Computed values

Task: estimate the PET-OMAD-S+D3(BJ) (machine-learned potential) result for InSbSSe2 (space group P3m1, No. 156) (remark: without LO-TO splitting).
Answer: highest phonon wavenumber at q = 0 (without LO–TO splitting) 236 cm⁻¹

When HfSiO4 (I41/amd) is measured, the volume is 10.73 Å³/atom (diffraction).
Q: What does r²SCAN+SOC give for HfSiO4 (space group P-421m)?
A: The mean atomic volume is 10.0 Å³ per atom.

Q: What does MACE-MPA-0 (machine-learned potential) give for ordered Hf0.75Ti0.25P (space group P3m1, No. 156) (pressurized to 2.5 GPa)?
A: The mean atomic volume is 16.9 Å³ per atom.

Q: What does GFN1-xTB (tight binding) give for CSi11 (space group P-4m2, No. 115)?
A: The mean atomic volume is 19.8 Å³ per atom.

Q: What does HSE give for spinel CdIn2O4 (space group Fd-3m)?
A: The calculated band gap E_g is 2.54 eV.

Q: What does r²SCAN give for aluminum phosphate (space group P2_1, No. 4) (remark: without LO-TO splitting)?
A: The highest phonon wavenumber at q = 0 (without LO–TO splitting) is 1265 cm⁻¹.

Task: estimate the PET-MAD-S 1.6 (machine-learned potential) result for Ac2Lu2Te3S3 (space group Cm).
Answer: bulk modulus K 53 GPa

Q: What does r²SCAN give for Fe2Co (space group I4/mmm, No. 139) (pressurized to 8 GPa)?
A: The volumetric strain is -3.679 %.

Task: estimate the r²SCAN result for Mg5Co (space group P4/mmm, No. 123).
Answer: bulk resistivity at room temperature 6.4 uOhm cm

Q: What does vdW-DF give for hR24-tungsten triboride (space group R-3m, No. 166)?
A: The mean atomic volume is 9.5 Å³ per atom.

Task: estimate the GGA-PBEsol result for MoIrGeSi (space group P4mm, No. 99).
Answer: softest optical mode frequency at q = 0 (negative if unstable) 66.25 cm⁻¹, phonon-limited basal-plane resistivity at room temperature 28.10 uOhm cm, ρ_c (phonon-limited, 300 K) 30.25 uOhm cm, electron-phonon coupling strength λ 0.963 and electron MFP at room temperature 2.956 nm

Task: estimate the PET-MAD-S 1.6 (machine-learned potential) result for Ra2MgF6 (space group I4/mmm, No. 139) (remark: without LO-TO splitting).
Answer: highest phonon wavenumber at q = 0 (without LO–TO splitting) 499 cm⁻¹

Q: What does r²SCAN give for LiCdPTe4 (space group I-4) (-1.6% uniaxial strain along [110])?
A: The mean atomic volume is 34.1 Å³ per atom.

Q: What does r²SCAN+D4 give for CsNa2BiBr6 (space group R3, No. 146) (biaxial ε_∥ = +2.4%, (0001) plane)?
A: The softest optical mode frequency at q = 0 (negative if unstable) is 28.01 cm⁻¹, the one-third of the trace of the high-frequency dielectric tensor is 3.218, the direction-averaged n(0) is 1.794 and the birefringence (n_e − n_o) is -0.025.

Q: What does HISS give for ordered PbS0.8Se0.2 (space group I4/mmm, No. 139)?
A: The calculated lowest direct band-gap energy E_dir is 0.906 eV and the orientationally averaged effective hole mass (harmonic average) is 0.143 m0.

Q: What does MACE-MPA-0 (machine-learned potential) give for MgZrGa2 (space group P4/mmm, No. 123)?
A: The stiffness matrix element C44 is 63.14 GPa, the polycrystalline Poisson's ratio ν (Hill average) is 0.231, the isotropic aggregate V_P is 5.259 km s⁻¹, the polycrystalline shear wave velocity is 3.110 km s⁻¹ and the elastic-constant Debye temperature T_D is 389.3 K.

Q: What does PBEsol+D3(BJ) give for CdZnGe2Bi4 (space group I-4, No. 82) (biaxial ε_∥ = -4.5%, (001) plane)?
A: The density of states N(E) averaged over approximately E_F ± 0.2 eV is 0.142 states/eV per atom.

Q: What does r²SCAN give for MgIn2SiO6 (space group R-3, No. 148)?
A: The calculated band gap E_g is 2.84 eV.

Q: What does r²SCAN give for ordered Mg0.75Zn0.25O (space group P3m1, No. 156) (+1% [0001] uniaxial strain)?
A: The energy difference ΔE with respect to the unstrained lattice is 0.593 meV per atom and the σ_uniaxial (tensile > 0) is 1.750 GPa.

Q: What does EAM (force field) give for FeAu5 (space group Cmmm, No. 65)?
A: The mean atomic volume is 16.0 Å³ per atom.

Q: What does PBE0 give for SrCa2P2 (space group P-3m1, No. 164)?
A: The mean atomic volume is 28.6 Å³ per atom.

Task: estimate the HISS result for Au3Al (space group P-6m2, No. 187).
Answer: calculated band gap E_g 0.00 eV

Task: estimate the HSE result for Cs2HgGeSe4 (space group I-4, No. 82).
Answer: enthalpy of formation -0.80 eV atom⁻¹

Q: What does LDA give for SrRhCoAs2 (space group I-4m2)?
A: The density of states N(E) averaged over approximately E_F ± 0.4 eV is 0.775 states/eV per atom.